Computed values

[r2SCAN+rVV10] AuS (C2/m), no spin: cell volume per atom = 20.9 Å³/atom
[r2SCAN+rVV10] Au2IrWSe6 (C2/m, no. 12): cell volume per atom = 23.3 Å³/atom
[r2SCAN] InTi4N5 (C2, no. 5): cell volume per atom = 11.3 Å³/atom
[r2SCAN] SrCuZnF7 (P4_2/mmc, no. 131): cell volume per atom = 12.3 Å³/atom
[r2SCAN] TlCuFe2Se2S2 (P2): cell volume per atom = 25.0 Å³/atom
[r2SCAN+D4] nevskite (BiSe) (P-3m1): cell volume per atom = 30.4 Å³/atom; vs measured: BiSe (Fm-3m): volume 26.87 Å³/atom (diffraction)
[r2SCAN+rVV10] In2CrTe6 (P-1, no. 2): cell volume per atom = 32.5 Å³/atom
[r2SCAN+U] MoSbO4 (Cc, no. 9): cell volume per atom = 13.4 Å³/atom
[r2SCAN+rVV10] ScAlP2 (Pmn2_1, no. 31): cell volume per atom = 19.6 Å³/atom
[r2SCAN+rVV10] Ni3GeS5 (Pmn2_1, no. 31): cell volume per atom = 16.6 Å³/atom
[r2SCAN+rVV10] Cs2SrSnI6 (P2_1/c, no. 14): cell volume per atom = 44.6 Å³/atom
[r2SCAN] ScGe2 (Cmcm, no. 63): cell volume per atom = 18.4 Å³/atom
[r2SCAN+rVV10] Au2UTe6 (C2/m, no. 12): cell volume per atom = 27.8 Å³/atom
[r2SCANh] MgAl2S4 (Fd-3m): cell volume per atom = 18.8 Å³/atom; vs measured: MgAl2S4 (Pnma): volume 19.10 Å³/atom (diffraction)
[r2SCAN+U] Cu2OsSbO6 (R-3, no. 148): cell volume per atom = 10.7 Å³/atom
[r2SCAN] Sr3Ni8B8 (C2/m, no. 12): cell volume per atom = 13.5 Å³/atom
[r2SCAN] Li2Y2FeS5 (P2_1/m, no. 11): cell volume per atom = 20.4 Å³/atom
[r2SCAN] SrInRhO4 (P2_1/m, no. 11): cell volume per atom = 14.3 Å³/atom
[r2SCAN+rVV10] Y2C3Sb (Cm, no. 8), without spin polarization: cell volume per atom = 18.1 Å³/atom
[r2SCAN] Ta3N4 (I-43d): cell volume per atom = 9.8 Å³/atom
[r2SCAN] Na4WO5 (P-1, no. 2): cell volume per atom = 11.8 Å³/atom
[r2SCAN] La3V4Fe3 (P4/nmm): cell volume per atom = 21.5 Å³/atom
[r2SCAN+U] Mn2TaMoO6 (R3, no. 146): cell volume per atom = 11.9 Å³/atom
[r2SCAN+U] NiInO3 (R3, no. 146): cell volume per atom = 10.6 Å³/atom
[r2SCAN] InVO4 (P2_1, no. 4): cell volume per atom = 10.6 Å³/atom; vs measured: InVO4 (Cmcm): volume 13.53 Å³/atom (diffraction)
[r2SCAN+rVV10] AuTaWTe5 (P2/c, no. 13): cell volume per atom = 26.7 Å³/atom
[r2SCAN] SrV3In5 (Ibca, no. 73): cell volume per atom = 22.9 Å³/atom
[r2SCAN] BaMo2O7 (P4/mmm, no. 123): cell volume per atom = 14.5 Å³/atom
[r2SCAN] FeHf2ZrN5 (C2/m, no. 12): cell volume per atom = 12.7 Å³/atom
[r2SCAN+rVV10] AgCu2PO4 (P1, no. 1): cell volume per atom = 11.6 Å³/atom
[r2SCAN] InWO3 (P-1): cell volume per atom = 16.1 Å³/atom
[r2SCAN] CuAlSn2 (Cmmm, no. 65): cell volume per atom = 23.8 Å³/atom